MAX-phase GaTi₂N by BLYP -> isotropic modulus of rigidity 95.0 GPa, E_iso 233 GPa, aggregate Poisson's ratio 0.226, elastic tensor component C11 263 GPa, elastic tensor component C12 72.0 GPa, elastic tensor component C13 88.0 GPa
AgY (Pm3̄m) by r²SCAN -> E_coh 3.82 eV atom⁻¹
LaPt (Cmcm) by r2SCANh -> cell parameter a 3.985 Å, cell length b 11.143 Å, lattice parameter c 4.558 Å; vs observed: a = 3.974, b = 11.037, c = 4.558 Å (on the paper's own axes)
pyrite cobalt disulphide by B3LYP -> isotropic modulus of rigidity 59.5 GPa, E_iso 135 GPa, aggregate Poisson's ratio 0.132, elastic tensor component C11 241 GPa, elastic tensor component C12 29.6 GPa, elastic tensor component C13 28.4 GPa
nickelous carbonate (R3̄c) by PET-OMATPES (a learned potential that was trained on r2SCAN), at its own relaxed structure and not DFT's -> E_form -1.36 eV atom⁻¹; vs observed: formation enthalpy = -162.5 kcal/mol (298 K)
α-strontium metasilicate (C2/c) by r2SCANh -> cell parameter a 12.324 Å, cell length b 7.141 Å, lattice parameter c 10.873 Å, angle between the a and c axes 111.60 deg; vs observed: a = 12.305, b = 7.129, c = 10.861 Å (single crystal, single-crystal diffraction, on the paper's own axes)
spinel mercury thiochromite by LAK -> calculated band gap 0.77 eV; vs observed: optical gap = 1.4 eV (spinel, 298 K)
Zr2Ga (I4/mcm) by B3LYP -> V/N 20.9 A^3/atom; vs observed: volume = 20.39 Å³/atom (diffraction)
terbium tetraboride (P4/mbm) by revTPSS -> V/N 10.0 A^3/atom; vs observed: volume = 10.22 Å³/atom (diffraction)
dolomite CaMg(CO3)2 (R-3) by r²SCAN -> V/N 10.7 A^3/atom; vs observed: volume = 10.72 Å³/atom (diffraction)
Al₂Fe₃Si₃O₁₂ (Ia3̄d) by AM05 -> V/N 9.5 A^3/atom; vs observed: volume = 9.57 Å³/atom (293 K, diffraction)
wurtz-kesterite SnZnLi₂Se₄, r²SCAN-relaxed geometry by HISS -> calculated band gap 2.96 eV; vs observed: band gap = 2.0 eV (monoclinic)
In₂Na₂SiS₆ (Cc), r²SCAN-relaxed geometry by G0W0 and the Bethe-Salpeter equation, for the lowest exciton, which may be dark or indirect -> calculated optical band gap 3.80 eV; vs observed: band gap = 3.27 eV (monoclinic)
ilmenite (iron titanium trioxide) by PBE0 -> cell parameter a 5.077 Å, lattice parameter c 14.126 Å; vs observed: a = 5.09, c = 14.07 Å (ilmenite)
dipotassium tetraborate (P1̄) by RPBE -> calculated direct band gap 4.85 eV
delafossite CoPdO2 (R-3m) by revTPSS -> V/N 10.2 A^3/atom
AlB2-type ZrB2 (P6/mmm) by r2SCAN-L -> cell parameter a 3.164 Å, lattice parameter c 3.556 Å; vs observed: a = 3.169, c = 3.53 Å (hexagonal)
rhombohedral silver tantalate (R3c) by vdW-DF2 -> E_form -2.32 eV atom⁻¹
inverse spinel cobalt gallate (Imma) by BEEF-vdW (remark: in its own antiferromagnetic order) -> magnetization M 0.00 Bohr magnetons per atom
Rb2Cu2TiS4 (P42/mcm) by vdW-DF3-opt2 -> cell parameter a 5.562 Å, lattice parameter c 13.093 Å; vs observed: a = 5.605, c = 13.154 Å (153 K, diffraction)
B2 CdTm by vdW-DF2 -> V/N 26.9 A^3/atom; vs observed: volume = 24.21 Å³/atom (diffraction)
BiTeCl (P63mc) by r2SCAN0 -> E_form -0.68 eV atom⁻¹; vs observed: formation enthalpy = -165 kJ/mol (give or take 0.023, at 298 K, from vapour pressures)
KI (Fm-3m) by BEEF-vdW -> TO phonon frequency at Γ 93.5 cm⁻¹; vs observed: zone-centre TO phonon = 101 cm⁻¹ (cubic)
gamma-copper monobromide by PBE+D3 -> calculated band gap 0.51 eV; vs observed: band gap = 2.94 eV (cubic, 293 K)